First-principles data

r2SCAN+SOC run on anticotunnite Mg2Si, silicon-site antimony (Sb_Si), 1 in 16 finished: density of states within about 0.4 eV of the Fermi level = 0.151 states/eV per atom
PBEsol run on VCrFe2 (F-43m), iron-site ruthenium (Ru_Fe) (next to 4 Cr and 4 Fe), 12.5% Ru finished: density of states within about 0.4 eV of the Fermi level = 1.035 states/eV per atom, spin polarisation near the Fermi level = 18.31 %, net spin moment of the cell = 11.49 μB, largest spin moment on one atom = 1.992 μB
PBEsol run on La8Rh5Co (I-4), rhodium-site manganese (Mn_Rh) (site 1 of 2), 1 in 10 finished: density of states within about 0.4 eV of the Fermi level = 0.703 states/eV per atom, spin polarisation near the Fermi level = -14.76 %, net spin moment of the cell = 2.798 μB, largest spin moment on one atom = 3.105 μB
HSE06 run on LiRaAgAs2 (I-4m2) (remark: doubtful: the average over energy may be far from the value at the Fermi level itself, and can even change the other way) finished: density of states within about 0.4 eV of the Fermi level = 0.089 states/eV per atom
AM05 run on PdAu3 (P63/mmc) (remark: doubtful) finished: density of states within about 0.4 eV of the Fermi level = 0.392 states/eV per atom
revTPSS run on Hf4CN2 (I-4m2) finished: density of states within about 0.4 eV of the Fermi level = 0.481 states/eV per atom
HSE06 run on Ni2Ag2In5Bi (P3m1) finished: density of states within about 0.4 eV of the Fermi level = 0.341 states/eV per atom
HISS run on Nb5AlSn2 (I4/mcm) finished: density of states within about 0.4 eV of the Fermi level = 0.466 states/eV per atom
PBEsol run on MgCd2Ga (Cmcm) finished: density of states within about 0.4 eV of the Fermi level = 0.325 states/eV per atom
PBEsol run on CrNi7 (P4/mmm), neutral chromium vacancy (V_Cr), 32-atom cell (remark: doubtful) finished: density of states within about 0.4 eV of the Fermi level = 1.564 states/eV per atom
r2SCAN+rVV10 run on V2Cl3Br3 (P-62m), Cd substituting for V, 1 in 6 finished: density of states within about 0.4 eV of the Fermi level = 0.453 states/eV per atom, spin polarisation near the Fermi level = 99.93 %, net spin moment of the cell = 9 μB, largest spin moment on one atom = 1.948 μB
HSE12s run on WTiSn2S8 (C2/m), neutral tin vacancy (V_Sn), 24-atom cell finished: density of states within about 0.4 eV of the Fermi level = 0.243 states/eV per atom
vdW-DF3-opt1 run on IrNi3Si2 (Pmc21), neutral Ir vacancy, 24-atom cell finished: density of states within about 0.4 eV of the Fermi level = 0.321 states/eV per atom
r2SCAN run on VW5N6 (P-6m2), neutral tungsten vacancy (Vac_W) (site 3 of 3), 48-atom cell finished: density of states within about 0.4 eV of the Fermi level = 0.385 states/eV per atom
r2SCAN run on LaAu9Bi2 (C2/m), bismuth-site silicon (Si_Bi), 1 in 6 finished: density of states within about 0.4 eV of the Fermi level = 0.390 states/eV per atom
HISS run on Hf2Zr3N4 (P-3m1) finished: density of states within about 0.4 eV of the Fermi level = 0.299 states/eV per atom
LDA run on In3GaN2As2 (Cmm2) finished: density of states within about 0.4 eV of the Fermi level = 0.162 states/eV per atom
HSE06 run on RhZn15 (P312) finished: density of states within about 0.4 eV of the Fermi level = 0.196 states/eV per atom
r2SCAN+rVV10 run on Heusler TiCu2Al, titanium-site vanadium, 1 in 8 finished: density of states within about 0.4 eV of the Fermi level = 0.434 states/eV per atom, spin polarisation near the Fermi level = 14.36 %, net spin moment of the cell = 1.925 μB, largest spin moment on one atom = 2.094 μB
LDA run on Hf6MnSn2 (P-62m), Ga substituting for Sn, 1 in 6 finished: density of states within about 0.4 eV of the Fermi level = 0.903 states/eV per atom
r2SCAN run on Mn3Ge (P63/mmc) finished: density of states within about 0.4 eV of the Fermi level = 0.706 states/eV per atom, spin polarisation near the Fermi level = -28.87 %, largest spin moment on one atom = 3.566 μB [expt.: ordered moment 2.2 μB (for Mn, give or take 0.1, at 10 K, by polarised neutron diffraction, on a single crystal)]
WC run on TaNbMoMn (F-43m), neutral manganese vacancy (V_Mn), 32-atom cell finished: density of states within about 0.4 eV of the Fermi level = 0.762 states/eV per atom
rev-vdW-DF2 run on La3Te2S (P-3m1) finished: density of states within about 0.4 eV of the Fermi level = 0.688 states/eV per atom
PBEsol run on Zr2TaGe2 (P4/mbm), neutral tantalum vacancy (V_Ta), 40-atom cell finished: density of states within about 0.4 eV of the Fermi level = 0.524 states/eV per atom